Experimentally, bulk ZnTe (sphalerite, F-43m) has a band gap of 2.2 eV. With HSEsol, we obtain for zinc blende ZnTe(110) (8.7 Å film) a calculated direct band gap of 2.537 eV. With GGA-PBEsol, we obtain for Te_{P} in trigonal MoP in No. 156 (under -0.8% of biaxial strain in the (0001) plane, 1 in 18) (remark: doubtful: it includes the strain energy of another functional's geometry) a substitution energy of 3.54 eV. Calculations on Cl_{C} in trigonal Hf2ZrCN2 in No. 156 (1 in 4) with GGA-PBEsol yield a substitution energy of 2.21 eV. Experimentally, KYS2 (R-3m) has an optical gap of 4.01 eV (at room temperature, from photoluminescence excitation spectra, on an Eu-doped single crystal). With HSE, we obtain for the (11-20) surface of KYS2 in R-3m (6.1 Å film) a calculated band gap Eg of 2.82 eV. Calculations on monoclinic PdSeS(001) in No. 14 (11.6 Å film) with GGA-PBEsol yield an electronic DOS in a window of about ±0.2 eV centered on the Fermi energy of 0.277 states/eV per atom. With optB88-vdW, we obtain for wolframite InTaO4 in P2/c (remark: doubtful: it includes the strain energy of another functional's geometry) a ΔEf of -2.63 eV per atom. Calculations on Sn substituting for Ti in HfTiN2 in P-6m2 (1 in 9) with GGA-PBEsol yield a unit-cell edge length a of 3.043 Å, a unit-cell edge length c of 5.277 Å, an average distance from the dopant site to its 6 nearest neighbors of 2.210 Å and a volume change per atom of 1.829 %. Calculations on orthorhombic ordered Zr0.5Ti0.5Si(100) in No. 31 (3.7 Å film) with GGA-PBEsol yield a nearest-neighbor distance averaged over all atoms of 2.503 Å, a height difference between the highest and lowest nuclei in the film of 2.086 Å and a minimum interatomic distance of 2.390 Å. Calculations on the (100) surface of FeAlF5 in Immm (7.2 Å film) with SevenNet-0 (machine-learned potential) yield a surface energy of 0.53 J/m^2. With GGA-PBE, we obtain for B27 TiSi(100) (13.1 Å film) an electronic DOS in a window of about ±0.2 eV centered on the Fermi energy of 0.553 states/eV per atom. Calculations on MgAl7 in P-6m2 with MEAM (force field) yield a transverse wave speed cT in a polycrystalline solid of 3.313 km s⁻¹ and a θD from the mean sound velocity of 426.3 K. With GGA-PBEsol, we obtain for Fe3Co in R-3m an electronic DOS in a window of about ±0.4 eV centered on the Fermi energy of 0.817 states/eV per atom, a DOS spin polarization near EF of -8.31 % and a maximum local spin moment of 2.413 Bohr magnetons. With GGA-PBEsol, we obtain for hexagonal Mo2CrN3 in No. 187 a unit-cell edge length a of 2.799 Å and a unit-cell edge length c of 8.198 Å. Calculations on orthorhombic NaBiHf2O6 in No. 38 with GGA-PBEsol yield a calculated band gap Eg of 3.21 eV. Calculations on monoclinic ordered Mg0.75Cd0.25O(010) in No. 12 (4.6 Å film) with GGA-PBE yield a nearest-neighbor distance averaged over all atoms of 2.102 Å, a height difference between the highest and lowest nuclei in the film of 3.339 Å and a minimum interatomic distance of 1.996 Å. Calculations on Zr_{Sc} in trigonal ScCu2InO4 in No. 164 (1 in 4) with DFT-LDA yield a substitution energy of 1.18 eV. Calculations on orthorhombic NiCuAl(100) in No. 44 (4.1 Å film) with GGA-PBE yield an E_vac − EF of 4.39 eV. As measured, ZnIn2Se4 (I-4) has a volume of 26.60 Å³/atom (diffraction). With PET-MAD-S 1.6+D3(BJ) (machine-learned potential), we obtain for ZnIn2Se4 in Aem2 a V/N of 26.8 Å³ per atom. Experimentally, Co (Fm-3m) has a = 3.544 Å (αCo (fcc)). Calculations on cubic Co in No. 225 with r²SCAN yield a unit-cell edge length a of 3.511 Å. With r²SCAN, we obtain for monoclinic Pb3ZrSn2O9 in No. 8 (remark: doubtful: it includes the strain energy of another functional's geometry) a ΔEf of -2.06 eV per atom. With r²SCAN, we obtain for hexagonal KSnAs in No. 186 a ΔEf of -0.50 eV per atom. Calculations on trigonal TiMoAlC(11-20) in No. 164 (4.5 Å film) with GGA-PBEsol yield an E_vac − EF of 3.87 eV. In the lab, YTaO4 (M' monoclinic, P2/c) shows a formation enthalpy of -2067 kJ/mol, or -3.571 eV/atom (powder, 298 K, oxide melt solution calorimetry with literature oxide enthalpies). With GGA-PBE, we obtain for monoclinic YTaO4 in No. 4 (remark: doubtful: it includes the strain energy of another functional's geometry) a ΔEf of -3.25 eV per atom. Calculations on rhombohedral ordered Mg0.5Hg0.5S(11-20) in No. 160 (6.1 Å film) with PBEsol+D3(BJ) yield a surface energy of 0.74 J/m^2. With GGA-PBEsol, we obtain for the (010) surface of Ga3As2Sb in Imm2 (12.4 Å film) a CBM depth below vacuum of 4.05 eV. Calculations on a 2D slab of orthorhombic ordered W0.5Mo0.5O3 in No. 31 (3 layers) with rVV10 (remark: doubtful) yield a valence band maximum below the vacuum level of 8.23 eV. With r²SCAN, we obtain for N_{O} (next to 1 Si) in orthorhombic ordered Sn0.5Si0.5O2 in No. 65 (under +0.8% of biaxial strain in the (001) plane ({001} on the underlying tetragonal axes), 1 in 16) (remark: doubtful) a calculated maximum gap around the Fermi energy of 1.334 eV. Experiment gives Bi2Se3 (R-3m) a = 4.14, c = 28.59 Å and a density of 7.5 g/cm³ (hexagonal, 298 K). With PBE+D3(BJ), we obtain for rhombohedral Bi2Se3 in R-3m a unit-cell edge length a of 4.145 Å, a unit-cell edge length c of 28.42 Å, a mass density of 7.714 g/cm3, a nearest-neighbor distance averaged over all atoms of 2.906 Å and an average interlayer spacing of 9.474 Å. Calculations on Sb substituting for Se in a sheet of PtSe2 (12.5% Sb) with DFT-LDA (remark: doubtful) yield an E_vac − EF of 5.70 eV. Calculations on orthorhombic Mo2C(001) (10.4 Å film) with GGA-PBE yield a nearest-neighbor distance averaged over all atoms of 2.083 Å, a height difference between the highest and lowest nuclei in the film of 9.009 Å and a minimum interatomic distance of 2.045 Å. With LAK, we obtain for hexagonal ZrOsP in No. 189 an electronic DOS in a window of about ±0.4 eV centered on the Fermi energy of 0.429 states/eV per atom. Calculations on rhombohedral Pb3Sn2S4Se in No. 160 with GGA-PBE yield a V/N of 26.8 Å³ per atom.